When La3YIn4O12 (space group Pm, no. 6) is calculated with r2SCAN, the hole conductivity effective mass (directional harmonic mean) is 1.089 m0, the frequency of the highest optical mode at Γ in the computed cell is 612.4 cm⁻¹ and the alloy formation enthalpy from the Pnma parent compounds LaInO3 and YInO3 is 6.066 meV per atom.
We ran SevenNet-l3i5 (machine-learned potential) on SrCa3Ag8 (space group Cm, no. 8) and found that its ΔH_f is -0.3 eV/atom.
We ran r2SCAN+D3(BJ)-ATM on ZnCdBr4 (space group P2221, no. 17) and found that its average high-frequency dielectric constant is 3.281 and its mean long-wavelength refractive index is 1.811.
We ran PBEsol on K3H2Br (space group P-3m1) (remark: without LO-TO splitting) and found that its top zone-centre optical mode is 695 cm⁻¹.
When ScMoN3 (space group Ama2, no. 40) is calculated with SCAN (remark: doubtful: it includes the strain energy of another functional's geometry), the ΔH_f is -1.0 eV/atom.
When Zr2TeSe3Cl4 (space group Cm, no. 8) is calculated with r2SCAN+D3(BJ), the ⟨d_NN⟩ for Se is 2.389 angstrom and the ⟨d_NN⟩ for Te is 2.503 angstrom.
When Y2ScGaN4 (space group Pmmm, no. 47) is calculated with r2SCAN, the hole conductivity effective mass (directional harmonic mean) is 0.364 m0.
We ran AM05 on SrPb2Te3 (space group P-3m1, no. 164) and found that its ΔH_f is -0.9 eV/atom.
We ran HSEsol on chalcopyrite ZnSiP2 (space group I-42d) (+1.6% uniaxial strain along [100]) and found that its calculated direct band gap is 1.810 eV, its E_strained − E_unstrained is 1.600 meV per atom and its axial stress under uniaxial loading (tensile positive) is 1.813 GPa. As measured, unstrained ZnSiP2 (I-42d) has a smallest direct gap of 3.03 eV (80 K, thermoreflection).
We ran HSE06 on Ca3SnF2 (space group Cmcm, no. 63) ((001) biaxial strain, ε = +0.8%) and found that its calculated direct band gap is 1.527 eV.
We ran r2SCAN on B-Ta2O5 (P = 3 GPa) and found that its volume is 12 Å³/atom. Experimentally, Ta2O5 (Pmmm) at ambient pressure has a volume of 12.73 Å³/atom (diffraction).
When NaPt2S3 (space group R-3m) (on the lattice of NaPt2Se3) is calculated with PBEsol (remark: without LO-TO splitting), the top zone-centre optical mode is 356 cm⁻¹.